Q: What does PET-OMat-S (machine-learned potential) give for a neutral Mg-on-Sb antisite (5-fold site) in MgLa2Ni4Sb3 (space group P-4m2) (30-atom cell, from the pure elements)?
A: The energy of formation is 2.0 eV.

Task: estimate the DFT-HSE06 result for substitutional Ge on the P site (site 2 of 2) in orthorhombic GaAl₆P₄As₃ (space group Imm2, No. 44) (1 out of 8) (remark: doubtful: it includes the strain energy of another functional's geometry).
Answer: substitution energy E_sub 2.7 eV

Q: What does HSE06+D3 give for monoclinic La₂HFCl₄ (space group C2/m, No. 12)?
A: The volumetric mass density is 3.814 g cm⁻³, the nearest-neighbor distance averaged over all atoms is 2.627 Å, the a-axis length is 27.20 Å, the lattice parameter b is 4.090 Å, the cell length c is 7.128 Å and the conventional unit-cell parameter β is 105.1 °.

Task: estimate the AM05 result for the (010) surface of BaScCuSe3 (space group P21/m) (4.0 Å film).
Answer: EA 2.8 eV

Q: What does r2SCAN+D4 give for a neutral In vacancy (site 2 of 4) in In4Ga4Se7Te (space group P1) (32-atom cell, from the pure elements) (remark: doubtful: it includes the strain energy of another functional's geometry)?
A: The energy of formation is 3.1 eV.

Q: What does DFT-r2SCAN give for substitutional Bi on the Sn site in tetragonal MgAg₂SnSe₄ (space group I4̄, No. 82) (1 out of 4)?
A: The substitution energy E_sub is 1.2 eV.

Task: estimate the HISS result for ZnSbTe2Cl (space group C2/m).
Answer: calculated band gap Eg 1.5 eV

Q: What does vdW-DF3-opt1 give for a monoclinic Ta₄Mo₃(100) slab (space group C2/m, No. 12) (5.1-Å-thick slab)?
A: The density of states N(E) averaged over approximately EF ± 0.2 eV is 1.122 states/eV per atom.

Q: What does r2SCAN+D3(BJ) give for O1-NiO2 (space group P-3m1) (remark: doubtful)?
A: The calculated widest band gap in the vicinity of the Fermi level is 1.314 eV and the calculated electronic gap between occupied and empty levels is 1.314 eV.

Task: estimate the DFT-PBEsol result for a (100)-oriented film of tungsten monoboride (approximately 10 Å thick, with Fe on the outermost W sites).
Answer: vacuum work function 4.6 eV

Q: What does PET-OMAD-S (machine-learned potential) give for substitutional In on the Pd site in tetragonal CaPdRuGe₂ (space group I4̄m2, No. 119) (1 out of 5)?
A: The substitution energy E_sub is 2.0 eV.

Task: estimate the PBEsol+D3(BJ) result for neutral interstitial O in monoclinic silicon pyrophosphate (space group P2₁/c, No. 14) (simulation box of 40 atoms).
Answer: calculated widest band gap in the vicinity of the Fermi level 4.585 eV and calculated electronic gap between occupied and empty levels 4.585 eV

Q: What does DFT-r2SCAN give for orthorhombic Lu₆AsS₄ (space group Cmcm, No. 63)?
A: The density of states N(E) averaged over approximately EF ± 0.4 eV is 0.473 states/eV per atom.

Task: estimate the DFT-r2SCAN result for monoclinic germanium ditelluride (space group C2/c, No. 15).
Answer: shortest interatomic contact 2.605 Å

Q: What does DFT-r2SCAN give for a neutral Sr vacancy (site 1 of 4) in Sr4Zr4O11 (space group P1) (38-atom cell)?
A: The total spin magnetic moment of the cell is 2 μ_B and the largest local spin magnetic moment μ_spin is 0.054 μ_B.

Task: estimate the DFT (LDA) result for neutral C in an interstitial position in cubic U₃As₄ (space group I4̄3d, No. 220) (simulation box of 28 atoms).
Answer: density of states N(E) averaged over approximately EF ± 0.4 eV 2.240 states/eV per atom, spin polarization around the Fermi energy 66.92 %, total spin magnetic moment of the cell 21.22 μ_B and largest local spin magnetic moment μ_spin 1.653 μ_B

Task: estimate the DFT-r2SCAN result for tetragonal FePt₉Ga₂ (space group P4/mmm, No. 123) (remark: not the ground state).
Answer: a-axis length 3.903 Å and cell length c 11.71 Å

Task: estimate the DFT (LDA) result for monoclinic PdCu₅Zn₆ (space group C2/m, No. 12).
Answer: density of states N(E) averaged over approximately EF ± 0.4 eV 0.282 states/eV per atom

Q: What does DFT-HSE06 give for neutral antisite Ge on the Sn sublattice in monoclinic Sn₂Si₄C₅Ge (space group P2, No. 3) (24-atom supercell, elemental reference states)?
A: The energy of formation is -0.9 eV.

Task: estimate the PET-OMat-S (machine-learned potential) result for substitutional Au on the Zn site (next to 8 Y and 6 Zn) in monoclinic Y₆RhZn₅ (space group C2/m, No. 12) (1 out of 15).
Answer: substitution energy E_sub -1.0 eV

Task: estimate the HSE12 result for a tetragonal Hf₅N₄(100) slab (space group I4/m, No. 87) (14.2-Å-thick slab).
Answer: calculated band gap Eg 0.0 eV

Q: What does r2SCAN+SOC give for Ta2RuN3 (space group P-62m)?
A: The density of states N(E) averaged over approximately EF ± 0.2 eV is 0.366 states/eV per atom.

Q: What does PBEsol+DMFT give for substitutional Cs on the Ba site in cubic perovskite BaMoO₃ (1 out of 8)?
A: The long-time d-shell moment in the paramagnet (maximum over sites) is 0.429 μ_B and the largest unscreened (instantaneous) d-shell local moment is 1.763 μ_B.

Task: estimate the DFT (LDA) result for the (110) surface of TiRh2Al3 (space group P4/mmm) (8.3 Å film).
Answer: vacuum work function 4.7 eV

Q: What does HSE12s give for Sr4Ta2PN5 (space group P1) (close pair)?
A: The calculated widest band gap in the vicinity of the Fermi level is 2.616 eV and the calculated electronic gap between occupied and empty levels is 2.616 eV.

Q: What does SevenNet-l3i5 (machine-learned potential) give for tetragonal La₂PdN₂ (space group I4/mmm, No. 139)?
A: The V/N is 18 Å³/atom.

Q: What does DFT-r2SCAN give for substitutional Cd on the Ta site in tetragonal ditantalum silicide (space group I4/mcm, No. 140) (1 out of 16)?
A: The a-axis length is 6.195 Å, the cell length c is 5.040 Å, the avg. dopant–NN distance (15 neighbors) is 3.044 Å and the change in average atomic volume is 0.668 %.

Q: What does PBEsol+DMFT give for MoBr4 (space group C2/m)?
A: The long-time d-shell moment in the paramagnet (maximum over sites) is 0.817 μ_B, the largest unscreened (instantaneous) d-shell local moment is 1.885 μ_B and the quasiparticle mass enhancement is 1.683.

Q: What does M06-SX give for hexagonal RbCdCO₃F (space group P6̄c2, No. 188)?
A: The calculated widest band gap in the vicinity of the Fermi level is 5.385 eV and the calculated electronic gap between occupied and empty levels is 5.385 eV.
In experiments on it, the band gap is 5.35 eV (optical absorption edge).

Q: What does v2-sregTM give for tetragonal Mg₄CuO₅ (space group I4/m, No. 87)?
A: The net spin moment is 0.1 μ_B/atom.

Task: estimate the HSE06+D3(BJ) result for monoclinic Hf₂VS₂Se₄ (space group Cm, No. 8).
Answer: net spin moment 0.2 μ_B/atom

Q: What does N12-SX give for a tetragonal ordered Mg₀.₂Hg₀.₈Se(100) slab (space group I4̄m2, No. 119) (6.5-Å-thick slab)?
A: The calculated band gap Eg is 1.4 eV.